When TaMo2Cu2Al6 (Cm) (-1.6% biaxial strain in the (001) plane) is calculated with DFT (PBE), the density of states N(E) averaged over approximately EF ± 0.4 eV is 0.492 states/eV per atom, the ΔE vs. the undeformed cell is 5.192 meV atom⁻¹ and the mean in-plane stress σ∥ (positive = tensile) is -3.335 GPa.
We ran PBEsol+D3 on MgCl2 (P42/mnm) and found that its volume per atom is 21 Å^3/atom. In experiments on MgCl2 (P-3m1), the volume is 22.68 Å³/atom (diffraction).
We ran PET-OMat-S (machine-learned potential) on Co4Ni4Si3Ge (Pm) (-2% uniaxial strain along [010]) and found that its volume per atom is 11 Å^3/atom.
We ran HSE06 hybrid DFT on MnZn3SeTe3 (Amm2) (at 4 GPa) and found that its maximum atom-resolved spin moment is 4.427 Bohr magnetons.